DFT results

Task: estimate the DFT-HSE06 result for TiPt<sub>4</sub> (#166).
Answer: average volume per atom 15.2 Å^3/atom

Q: What does DFT-HSE06 give for CsScO<sub>2</sub> (#166)?
A: The average volume per atom is 16.0 Å^3/atom.

Task: estimate the DFT-PBEsol result for Sc2TeSe (R3m).
Answer: average volume per atom 21.8 Å^3/atom

Q: What does DFT-PBEsol give for TiNiPt<sub>2</sub>AlGa (#25) (1 + 1 superlattice)?
A: The average volume per atom is 14.0 Å^3/atom.

Q: What does DFT-r2SCAN give for BaCuSb (#194)?
A: The average volume per atom is 29.3 Å^3/atom.

Q: What does DFT-r2SCAN give for Nb<sub>2</sub>NiPt (#25) (1 + 1 superlattice)?
A: The average volume per atom is 15.3 Å^3/atom.

Q: What does MACE-MPA-0 (machine-learned potential) give for SrFeO<sub>2</sub> (#63)?
A: The average volume per atom is 15.6 Å^3/atom.
Experiment gives SrFeO2 (P4/mmm) a volume of 13.84 Å³/atom (diffraction).

Task: estimate the MACE-MPA-0 (machine-learned potential) result for Nb<sub>2</sub>Co<sub>2</sub>In (#127).
Answer: average volume per atom 15.4 Å^3/atom

Q: What does DFT-r2SCAN give for BaEuZn4Si3Ge (Amm2) (1 + 1 superlattice)?
A: The average volume per atom is 19.7 Å^3/atom.

Task: estimate the HISS result for CaRhSiN (#129).
Answer: average volume per atom 15.5 Å^3/atom

Q: What does HISS give for AgCuCoSn (Pmmm)?
A: The average volume per atom is 14.8 Å^3/atom.

Task: estimate the DFT-r2SCAN result for A15 Nb<sub>3</sub>Sn (#223).
Answer: average volume per atom 18.7 Å^3/atom
Experiment gives Nb3Sn (Pm-3n) a volume of 18.49 Å³/atom (diffraction).

Task: estimate the DFT-r2SCAN result for MoO<sub>3</sub> (#173).
Answer: average volume per atom 12.2 Å^3/atom
Measurements on MoO3 (Pnma) find a volume of 12.69 Å³/atom (diffraction).

Task: estimate the rigid-ion Morse (force field) result for post-perovskite MgGeO3 (Cmcm).
Answer: average volume per atom 9.4 Å^3/atom
Experimentally, MgGeO3 (C2/c) has a volume of 10.88 Å³/atom (293 K, diffraction).

Q: What does DFT-PBEsol give for LaNiSnGe (#63)?
A: The average volume per atom is 20.9 Å^3/atom.

Task: estimate the DFT-PBEsol result for InAl2NAsP (Pc) (2 + 2 superlattice).
Answer: average volume per atom 19.3 Å^3/atom